| compound | space group | system | theory | remark | cell volume per atom [Å^3/atom] | experimental value |
|---|---|---|---|---|---|---|
| BiTaTe4 | #10 | - | PBE+D3(BJ) | - | 30.3 | - |
| zinc blende Si0.5Ge0.5 | - | - | PBEsol | - | 21.2 | - |
| ordered Hf0.25Zr0.5Ti0.25O2 | #6 | +3% biaxial strain in the (001) plane | PBEsol | - | 19.9 | - |
| MoTeSe | P3m1 | - | optB88-vdW | - | 24.2 | - |
| ordered Zr0.25Ti1.75N | #38 | -2% uniaxial strain along [001] | GFN1-xTB (tight binding) | - | 12.4 | - |
| ordered Sn2.5Ge0.5C2 | #160 | - | r2SCAN+rVV10 | - | 18.0 | - |
| GaAlO3 | #161 | - | PBEsol | - | 9.2 | - |
| L1₁-ordered CuPt | - | - | EAM (force field) | - | 12.8 | - |
| Mg2Cu | #180 | +2% uniaxial strain along [1-100] | EAM (force field) | doubtful: it relaxed to a cell whose proportions differ from the given one's by over 8% | 19.7 | unstrained Mg2Cu (Fddd): volume 18.22 Å³/atom (diffraction) |
| Cs2TaNbO6 | Fm-3m | - | LAK | - | 14.4 | - |
| Sn4SeTe3 | P4/mmm | - | PBEsol | - | 30.0 | - |
| Ni2MnGa | Fm-3m | - | MACE-MPA-0 (machine-learned potential) | - | 12.3 | - |